Calculated properties

Within DFT-LDA, Mg₂NiAl₃ in #194 (remark: doubtful: it includes the strain energy of another functional's geometry) is found to have a formation energy of -0.25 eV/atom.
Within PET-OMAD-S (machine-learned potential), YIn2Te2S2 in Cm is found to have a lowest optical phonon at the zone centre (negative if imaginary) of 15.49 cm⁻¹.
Within GGA-PBEsol, CsCdP in #129 is found to have a hole mass (harmonic mean over directions) of 0.468 m_e, a shear modulus (Hill average) of 16.27 GPa, a Young's modulus (Hill average) of 39.50 GPa, an elastic constant C11 of 63.40 GPa and an elastic constant C12 of 11.73 GPa.
Within r²SCAN, TiO₂(B) (+1% uniaxial strain along [010]) is found to have a lowest optical phonon at the zone centre (negative if imaginary) of 115.5 cm⁻¹, a mean electronic relative permittivity of 5.545 and a long-wavelength refractive index (mean over directions) of 2.355. In the lab, unstrained TiO2 (phase not stated) shows a refractive index of 2.7 (at 632 nm, 298 K). In the lab, unstrained TiO2 (rutile, P42/mnm) shows an electronic permittivity of 7.3 (square of refractive index).
Within MS-B86bl, CrCu₃As₂ in #115 is found to have a volume of 14.1 Å³/atom.
Within PBEsol0, NaGdSe₂ in #166 (-2.4% biaxial strain in the (0001) plane) is found to have a lowest optical phonon at the zone centre (negative if imaginary) of 114.5 cm⁻¹.
Within GGA-PBEsol, K₂CdZnF₆ in #225 is found to have a volume of 15.0 Å³/atom.
Ti3Ta2Zn in Cmmm was studied in r²SCAN, where its density equals 9.402 g/cm³, its mean distance to the nearest neighbour equals 2.811 Å, its lattice constant a equals 4.160 Å, its lattice constant b equals 12.79 Å, its lattice constant c equals 3.789 Å and its mean distance from the Ta site to its 14 nearest neighbours equals 3.017 Å.
Ar in #223 (at 1.5 GPa) was studied in r²SCAN+D3(BJ), where its computed smallest direct gap equals 9.451 eV. In experiments on Ar (Fm-3m) at ambient pressure, the band gap is 14.2 eV (exciton series limit in absorption and reflection).
MgZrRuRh in #216 was studied in GGA-PBEsol, where its volume equals 15.8 Å³/atom.
Within DFT-LDA, Fe₂Pt₃Co in #12 is found to have a density of states within about 0.2 eV of the Fermi level of 0.984 states/eV per atom, a spin polarisation near the Fermi level of -54.96 % and a largest spin moment on one atom of 2.941 μB.
Within optB88-vdW, CrSn₂ in #139 (remark: without LO-TO splitting) is found to have a highest zone-center phonon of 210 cm-1.
wolframite-type GaTaO4 in P2/c (-2.4% biaxial strain in the (001) plane) was studied in GGA-PBEsol, where its lowest optical phonon at the zone centre (negative if imaginary) equals 114.2 cm⁻¹.
Within MACE-MPA-0 (machine-learned potential), CaZr₂Pt₃ in #123 (remark: without LO-TO splitting) is found to have a highest zone-center phonon of 183 cm-1.
Cu3Rh2Pt in P3m1 was studied in mBEEF, where its volume equals 12.8 Å³/atom.
RbCdIrBr₄Cl₂ in #5 was studied in MACE-MPA-0+D3(BJ) (machine-learned potential), where its formation energy equals -1.10 eV/atom.
NbCd₂Ag in #123 was studied in DFT-LDA, where its formation energy equals 0.03 eV/atom.
Mg₃Zn₄Se₇ in #146 was studied in HSE, where its volume equals 24.5 Å³/atom.
LuTi₂Ga₄ in #139 (+3.6% uniaxial strain along [001]) was studied in HSE12+SOC, where its volume equals 17.6 Å³/atom.
RbSnInF₆ in #1 was studied in PET-MAD-S 1.6 (machine-learned potential) (remark: doubtful), where its lowest optical phonon at the zone centre (negative if imaginary) equals 40.07 cm⁻¹.
AlLaAg₂ in #166 was studied in PET-OMAD-S (machine-learned potential), where its bulk modulus equals 66 GPa.
Within r²SCAN, AgCu in #166 (on the lattice of PtCu) is found to have a mean distance to the nearest neighbour of 2.646 Å and a mean distance from the Ag site to its 12 nearest neighbours of 2.681 Å.
ScPtAgIn in #216 was studied in MACE-MPA-0 (machine-learned potential), where its formation energy equals -0.65 eV/atom.
Li₂Au₂TiS₄ in #121 was studied in GGA-PBEsol, where its mean electronic relative permittivity equals 7.134 and its long-wavelength refractive index (mean over directions) equals 2.671.
Within HSE, Cd4MgZnSe5Te in Cm is found to have a volume of 28.6 Å³/atom.
Within DFT-LDA, HfTiSe₄ in #10 (at 2 GPa) is found to have a density of states within about 0.2 eV of the Fermi level of 0.247 states/eV per atom.
B2 RhIn (-0.8% biaxial strain in the (110) plane) was studied in HISS, where its computed band gap equals 0.00 eV.
Within DFT-LDA, YV₂Sn₂ in #139 (remark: without LO-TO splitting) is found to have a highest zone-center phonon of 282 cm-1.
Within vdW-DF2, In₂GaP₃ in #156 (-0.75% biaxial strain in the (0001) plane) is found to have an energy relative to the unstrained cell of 1.120 meV/atom and a mean in-plane stress, positive in tension of -0.881 GPa.
Within MS-PBEl, BaRh₂In in #166 is found to have a density of states within about 0.2 eV of the Fermi level of 0.738 states/eV per atom and a mean Fermi velocity of 3.683 10⁵ m/s.
GaAlPAs in R3m (-2% uniaxial strain along [0001]) was studied in PET-MAD-S 1.6+D3(BJ) (machine-learned potential), where its volume equals 21.0 Å³/atom.
Within r²SCAN, BaSr₂Cd in #139 is found to have a formation energy of -0.18 eV/atom.